TaLuO₄ (P2/c, monoclinic) by DFT-PBE → volume per atom 12.7 Å^3/atom; vs measured: volume 11.92 Å³/atom (diffraction)
Ga₃Al₅Te₄Se₄, neutral Ga antisite on the Se site (Ga_Se) (site 1 of 3) in a sheet, 32-atom host supercell, chemical potentials taken from the elemental phases by DFT-PBEsol → formation energy E_f 3.17 eV
cubic SnRb₂I₆ by DFT-PBE → bulk modulus 9 GPa
CdAs₂ (I4₁22, tetragonal), neutral As antisite on the Cd site (As_Cd), 24-atom simulation cell by DFT (LDA) (remark: doubtful) → total spin magnetic moment of the cell 0.001 μ_B, largest local magnetic moment (spin contribution) 0.000 μ_B
SnSSe (P3̄m1, trigonal), nanosheet, 2-layer slab by HSE06@PBE → theoretical minimum direct band gap 1.873 eV
Si₆GeC₅ (P31m, trigonal), neutral H at an interstitial site (Hᵢ), 36-atom host supercell, chemical potentials taken from the elemental phases by DFT-PBE → formation energy E_f 2.12 eV
P, substitutional Sb dopant (Sb_P) in a sheet, Sb doping level: 12.5% by revTPSS (remark: doubtful) → EA 4.31 eV
W₂NbTaSe₇Te (Cm, monoclinic) by r2SCAN+rVV10 → DOS near E_F (about ±0.4 eV) 0.422 states/eV per atom
CoRh(112̄0) slab (P6̄m2, hexagonal), 5.3 Å thick film by DFT-PBE → workfunction 4.54 eV
Li3FeN2 (C2/c), neutral Li-on-Fe antisite, 24-atom cell, from the pure elements by DFT-PBEsol → formation energy E_f 0.41 eV
Au2CuSn3 (R-3c), (11-20) surface, 7.4 Å film by DFT-PBE (remark: doubtful) → DOS near E_F (about ±0.2 eV) 0.579 states/eV per atom
AlB₂P₃(110) slab (Cmc2₁, orthorhombic), 10.3 Å thick film by PBE0@PBE → EA 3.51 eV
Si₃C (R3̄m, rhombohedral), S on the C site (S_C), sublattice concentration 1/8 by DFT (LDA) → DOS near E_F (about ±0.4 eV) 0.121 states/eV per atom
WNbTa₂C₄ (P3m1, trigonal), neutral Nb antisite on the Ta site (Nb_Ta) (site 1 of 2), 32-atom simulation cell by DFT-PBEsol → DOS near E_F (about ±0.4 eV) 0.252 states/eV per atom
Ga₂Te₅ (I4/m, tetragonal) by PET-OMat-S (machine-learned potential) → volume per atom 34.0 Å^3/atom
TaHfSe₄ (C2/m, monoclinic), nanosheet, 2-layer slab by DFT (LDA) → DOS near E_F (about ±0.2 eV) 0.393 states/eV per atom
LaB6 (Pm-3m) by DFT-PBEsol → a 4.131 Å, calculated density 4.800 g/cc, average nearest-neighbour interatomic distance 1.847 Å, separation of the closest pair of atoms 1.648 Å; vs measured: a = 4.16 Å (CaB6 type (D21)), density 4.715 g/cm³ (calculated from lattice constant, X-ray density)
WNbTe₄ (P6̄m2, hexagonal), Ta on the Nb site (Ta_Nb), Ta doping level: 25% by DFT (LDA) (remark: doubtful: the cells may differ in a second way, such as a distortion that only some of them made, so their differences needn't come from the stated change) → DOS near E_F (about ±0.4 eV) 0.458 states/eV per atom
Al₂LiNaSe₄ (C222₁, orthorhombic), neutral F at an interstitial site (Fᵢ), 32-atom host supercell, chemical potentials taken from the elemental phases by DFT-PBEsol → formation energy E_f -2.66 eV
ReNa₅O₆ (C2/m, monoclinic), neutral Na vacancy (V_Na) (site 2 of 3), 36-atom host supercell, chemical potentials taken from the elemental phases by LAK (remark: doubtful: it includes the strain energy of another functional's geometry) → formation energy E_f 4.27 eV
Au₄NI(100) slab (I4̄m2, tetragonal), 10.8 Å thick film by DFT (r2SCAN) → workfunction 4.31 eV
AlGa₂Sb₃(100) slab (Imm2, orthorhombic), 6.5 Å thick film by DFT (r2SCAN) → EA 4.65 eV
CuLiCo₂O₈ (Immm, orthorhombic) by MACE-MPA-0 (machine-learned potential) → volume per atom 9.8 Å^3/atom
GeSi₃C₃Sn (P3m1, trigonal), In on the Si site (In_Si) (next to 3 C), sublattice concentration 1/12 by DFT-PBEsol → DOS near E_F (about ±0.4 eV) 0.091 states/eV per atom